Crystal; Space group; Functional; Remark; Computed energy gap [eV]; measured
In₂Mo₆Se₇; No. 146; DFT (r2SCAN); -; 0.40; -
Cs3CuTiSe4; P2/c; DFT (r2SCAN); -; 1.95; -
fergusonite TbNbO₄; -; hybrid DFT (HSE06); 4f levels left out; 5.25; -
Bi₂HgO₄; No. 12; hybrid DFT (HSE06); -; 3.04; -
Mg2TeI2; R-3m; HSE06+D3; -; 2.35; -
Rb₂SnO₃; No. 63; hybrid DFT (HSE06); -; 3.93; -
SrCu₂As₂; No. 129; DFT (r2SCAN); -; 0.00; SrCu2As2 (I4/mmm): band gap 0 eV (metallic, no gap)
NaLiTe; No. 187; hybrid DFT (HSE06); -; 2.05; -
K2Sn2O3; I213; hybrid DFT (HSE06); -; 1.85; -
Lu2CI2; R-3m; hybrid DFT (HSE06); -; 1.10; -
LiAgSnS₃; No. 9; hybrid DFT (HSE06); -; 1.93; -
Ca₂ScNbO₆; No. 12; G0W0 with spin-orbit coupling; -; 5.20; -
KSH; No. 160; r2SCAN+rVV10; -; 3.85; -
Y4IrI5; C2/m; r2SCAN+rVV10; -; 0.00; -
LiPdCuH2; P3m1; DFT (r2SCAN); -; 0.00; -
CaNbO₃(OH); No. 7; DFT (r2SCAN); -; 3.27; -
InGa2P4H3; Cmc21; hybrid DFT (HSE06); -; 2.16; -
Cd₃(BO₃)As; No. 194; hybrid DFT (HSE06); -; 0.00; -
Na₃AlP₂; No. 72; hybrid DFT (HSE06); -; 2.19; -
K₂(IO₃)(NO₃); No. 146; DD-r2SCANH with spin-orbit coupling; -; 7.44; -
WOBr₃; No. 102; hybrid DFT (HSE06); -; 1.27; -
NaBiF4; P3; G0W0 with spin-orbit coupling; -; 6.90; -
LuNi₂B; No. 180; DFT (r2SCAN); -; 0.00; -
K₂Ca(CO₃)₂; No. 164; hybrid DFT (HSE06); -; 6.02; -